Gd2FeRh5C2 (P4/mbm, tetragonal) / PBE+U / mean atomic volume: 14.3 Å^3/atom
Hf2Zr2C3N (R3m, rhombohedral) / PET-MAD-S 1.6 (machine-learned potential) / mean atomic volume: 12.6 Å^3/atom
ordered Si2.5Ge0.5N4 (Cc, monoclinic) / DFT-r2SCAN / mean atomic volume: 10.7 Å^3/atom
CdCu3S4 (P3m1, trigonal) / DFT-PBEsol / mean atomic volume: 18.7 Å^3/atom
Mn3Sn (P63/mmc, hexagonal), spins alternating (0001) planes / DFT-PBE / mean atomic volume: 14.3 Å^3/atom
HfVO4 (Pc, monoclinic), -1.5% biaxial strain in the (010) plane / SevenNet-0 (machine-learned potential) / mean atomic volume: 10.9 Å^3/atom
WS2 (P63/mmc), +1.5% biaxial strain in the (0001) plane / PET-OMAD-S+D3(BJ) (machine-learned potential) / mean atomic volume: 16.9 Å^3/atom; vs lab value: unstrained WS2 (P63/mmc): volume 17.68 Å³/atom (diffraction)
lanthanum scandium oxide (P3m1, trigonal) / DFT (LDA) / mean atomic volume: 13.2 Å^3/atom; vs lab value: LaScO3 (Pnma): volume 13.31 Å³/atom (diffraction)
HfZrTiN3 (P3m1, trigonal) / DFT-PBEsol / mean atomic volume: 10.9 Å^3/atom
ordered Si2.5Ge0.5P4 (Pm, monoclinic) / PET-OMat-S (machine-learned potential) / mean atomic volume: 20.7 Å^3/atom
SmO (Fm-3m, cubic), at 6 GPa / SevenNet-l3i5 (machine-learned potential) / mean atomic volume: 14.7 Å^3/atom; vs lab value: SmO (Fm-3m) at ambient pressure: volume 15.52 Å³/atom (diffraction)
AgBiO2 (P4mm, tetragonal), at 1.5 GPa / DFT-PBEsol / mean atomic volume: 14.5 Å^3/atom
ZnN2O6 (Pa-3) / SevenNet-0 (machine-learned potential) / mean atomic volume: 12.4 Å^3/atom
AgNiAsBr (R3m, rhombohedral) / PET-OMat-S (machine-learned potential) / mean atomic volume: 20.2 Å^3/atom
ordered HgS0.5Se0.5 (P3m1, trigonal), +2.4% biaxial strain in the (0001) plane / DFT-r2SCAN / mean atomic volume: 28.7 Å^3/atom
potassium metatantalate (R3m, rhombohedral) / DFT-r2SCAN / mean atomic volume: 12.7 Å^3/atom; vs lab value: KTaO3 (Pm-3m): volume 12.69 Å³/atom (298 K, diffraction)